First-principles data

Zn2SiO4 (Fd-3m)
functional: DFT-r2SCAN
density ρ: 5.482 g/cm^3
average nearest-neighbor distance: 1.785 Å
unit cell dimension a: 8.143 Å
⟨d$_{NN}$⟩ (Si site, 4-fold coordination): 1.660 Å
measured: Zn2SiO4 (willemite, R-3): density = 4 g/cm³ (specific gravity)

AlMo7 (P4/mmm)
functional: EAM (force field)
lowest zone-centre optic mode frequency (negative when imaginary): 142.9 cm^-1

CaNiBN (P4/nmm)
functional: rMS-RPBEl
density of states N(E) averaged over approximately E$_F$ ± 0.2 eV: 0.142 states/eV per atom

AgNCS (P2$_1$/m, No. 11)
functional: DD-r²SCANH
calculated E$_{gap}$: 4.07 eV
measured: AgNCS (C2/c): band gap = 3.4 eV (powder, nanostructure, diffuse reflectance)

lithium peroxide (P$\bar{6}$2m, No. 189), +2% uniaxial strain parallel to [1$\bar{1}$00]
functional: DFT-r2SCAN
unit cell dimension a: 5.376 Å
cell length c: 3.951 Å
density ρ: 2.341 g/cm^3
average nearest-neighbor distance: 1.769 Å
minimum first-shell coordination distance d$_{min}$ of Li: 1.979 Å
first-shell Li bond distance (max.): 2.121 Å
measured: unstrained LiO (P63/mmc): density = 2.3 g/cm³

SrAg2SiSe4 (I-42m)
functional: DFT-r2SCAN
calculated minimum direct band gap: 1.254 eV

AgAlTe2 (I-42d)
functional: HISS+SOC
calculated E$_{gap}$: 2.25 eV
measured: band gap = 2.35 eV

NbFeCoSi (F$\bar{4}$3m, No. 216)
functional: DFT-HSE06
highest spin magnetic moment among all atomic sites: 1.406 μB

Ni$_4$SnSiO$_8$ (F$\bar{4}$3m, No. 216), at 4 GPa
functional: DFT-PBEsol
net magnetization: 0.57 μ_B/atom

TaV$_3$S$_4$Se$_4$ (P3m1, No. 156)
functional: DFT-PBEsol
remark: doubtful: it includes the strain energy of another functional's geometry
ΔH$_f$: -0.85 eV per atom

ScZrNi$_2$ (P4/mmm, No. 123)
functional: DFT-HSE06
ΔH$_f$: -0.41 eV per atom

Ba$_4$PI$_4$Br (C2/m, No. 12), +1.6% biaxial strain parallel to (100), zero out-of-plane strain
functional: DFT-r2SCAN
calculated minimum direct band gap: 2.042 eV

TiSi$_5$C$_6$ (P3m1, No. 156)
functional: DFT-r2SCAN
orientationally averaged effective hole mass (harmonic average): 0.841 m_e
shear modulus (VRH average): 123.6 GPa
modulus of elasticity (Hill average): 310.8 GPa
c$_{11}$: 458.8 GPa
c$_{12}$: 106.5 GPa

HfW$_4$Se$_{10}$ (P$\bar{3}$m1, No. 164)
functional: GFN1-xTB (tight binding)
atomic volume: 19.4 Å³ per atom

La$_2$Co$_4$Sb$_3$As (Amm2, No. 38)
functional: DFT-r2SCAN
density of states N(E) averaged over approximately E$_F$ ± 0.4 eV: 0.472 states/eV per atom
electron spin polarization in an energy window around E$_F$: -15.40 %
max. Γ phonon freq. (computed cell): 261.4 cm^-1
highest spin magnetic moment among all atomic sites: 1.069 μB
ΔH$_{mix}$ relative to LaCo$_2$As$_2$ (I4/mmm) and LaCo$_2$Sb$_2$ (I4/mmm): 6.474 meV atom⁻¹

CdZn7Se2Te6 (Pmm2), -1.6% biaxial strain in the (010) plane
functional: optB88-vdW
calculated minimum direct band gap: 0.964 eV